Computed values

Rb2LiIrH6 (P-3m1), (11-20) slab, slab thickness = 5.9 Å
functional: PBEsol
surface energy: 0.29 J/m²

CeNiAs (P-6m2), neutral point defect v_Ce, 24-site supercell
functional: vdW-DF-cx
net spin moment of the cell: 2.847 μB
largest spin moment on one atom: 0.424 μB

Pt2Cu5 (C2/c), (001) slab, slab thickness = 17.0 Å
functional: HSE06
work function: 4.59 eV

FeIr3 (P4/mmm), point defect Ca_Ir (site 1 of 2), 1 out of 24
functional: PBEsol
substitution energy: 1.45 eV

CaZnIn (P-62m), (10-10) slab, slab thickness = 6.3 Å
functional: HSE06
calculated band gap: 0.00 eV

Cu2GeSTe2 (Cm)
functional: optPBE-vdW
calculated band gap: 0.00 eV

MnFe7 (I4/mmm), (100) slab, slab thickness = 5.9 Å
functional: vdW-DF2
density of states within about 0.2 eV of the Fermi level: 1.358 states/eV per atom
spin polarisation near the Fermi level: -0.65 %
largest spin moment on one atom: 2.531 μB

Sn5Ge7 (P3m1), point defect B_Ge (site 1 of 7), 1 out of 21
functional: r²SCAN
calculated gap between filled and empty levels: 0.000 eV

GeSiC (I41md), (110) slab, slab thickness = 7.1 Å
functional: r²SCAN
electron affinity: 4.79 eV

MoRu3Ni4 (Cm), neutral point defect v_Ru (next to 3 Mo, 3 Ni and 6 Ru), 24-atom cell, μ_i = μ_i(pure element)
functional: PBEsol
formation energy: 1.80 eV

Mg4ZnSe5 (I-4m2), (100) slab, slab thickness = 4.1 Å
functional: BLYP
ionization energy: 6.01 eV

Cu2ZnGeTe4 (I-4), point defect Ni_Cu (site 2 of 2), 1 out of 10
functional: PBEsol
calculated gap between filled and empty levels: 0.000 eV

Hf2GaC (P63/mmc), (11-20) surface, 4.9 Å film
functional: HSE06
remark: doubtful: it includes the strain energy of another functional's geometry
surface energy: 2.48 J/m²

FeCo5Ga4 (P4/mmm)
functional: PBEsol
volume: 11.4 Å³ per atom

TbAgTe2 (P-421m), (001) slab, slab thickness = 9.4 Å
functional: r²SCAN
remark: not the ground state
electron affinity: 4.73 eV

Ag2Cu7 (C2/m), (100) surface, 15.6 Å film
functional: PBEsol
density of states within about 0.2 eV of the Fermi level: 0.294 states/eV per atom

RhCo2Ni2Al5 (P4/mmm), (110) slab, slab thickness = 4.0 Å
functional: PBEsol+SOC
remark: doubtful
work function: 4.81 eV

Ca4Sn2N (I41/amd), (001) slab, slab thickness = 7.2 Å
functional: r²SCAN
surface energy: 0.62 J/m²

BiSb3S2Te4 (Pm), 2D sheet, 2 layers thick
functional: HSEsol
remark: doubtful
electron affinity: 4.29 eV

Sc2PdAg (Fm-3m), (110) slab, slab thickness = 4.7 Å
functional: AM05
surface energy: 1.32 J/m²

Cd2Hg2ZnSe2S3 (Cm)
functional: r²SCAN
hole mass (harmonic mean over directions): 0.195 m_e
energy of mixing from Cd2Hg2ZnS5 and Cd2Hg2ZnSe5 in the Cm structure: -1.450 meV/atom

CaPd2GaGe (P4/nmm), (100) slab, slab thickness = 8.3 Å
functional: PBEsol
surface energy: 1.14 J/m²

CaAuInGa (Cmc21), (110) surface, 4.2 Å film
functional: r²SCAN
calculated band gap: 0.00 eV

LaZnAsN (P63mc), (11-20) slab, slab thickness = 10.0 Å
functional: LDA
density of states within about 0.2 eV of the Fermi level: 0.746 states/eV per atom

VPd3 (P63/mmc)
functional: PBEsol
transverse speed of sound in a polycrystal: 2.647 km/s
elastic Debye temperature: 366.6 K
observed: VPd3 (I4/mmm): transverse speed of sound = 2.66 km/s (by ultrasonic measurement, on a polycrystal)

Sc2PBi (P63/mmc), point defect Sb_Bi, 1 out of 8
functional: PET-OMat-S (machine-learned potential)
substitution energy: -0.48 eV

ZnCd4S3Se2 (Immm)
functional: MACE-MPA-0 (machine-learned potential)
highest zone-centre vibration of the computed cell: 234.5 cm⁻¹

Hf3Pt2Se10 (C2/m), 2D sheet, 1 layer thick
functional: HSE06+D3
electron affinity: 4.39 eV

SrAu3Ge (C2/m), neutral point defect Au_Ge, 30-atom cell, μ_i = μ_i(pure element)
functional: HSE06
remark: doubtful: it includes the strain energy of another functional's geometry
formation energy: 0.53 eV

NbRu2Fe (P4/mmm)
functional: PBEsol
density of states within about 0.2 eV of the Fermi level: 0.762 states/eV per atom
mean Fermi velocity: 3.203 10⁵ m/s
spin polarisation near the Fermi level: -44.50 %
shear modulus (Hill average): 94.23 GPa
Young's modulus (Hill average): 250.4 GPa
elastic constant C11: 353.5 GPa

La3SnSb2 (Immm), (100) slab, slab thickness = 9.0 Å
functional: AM05
density of states within about 0.2 eV of the Fermi level: 0.410 states/eV per atom

Ti2TaMn (P4/mmm), (110) surface, 12.6 Å film
functional: PBEsol
work function: 4.50 eV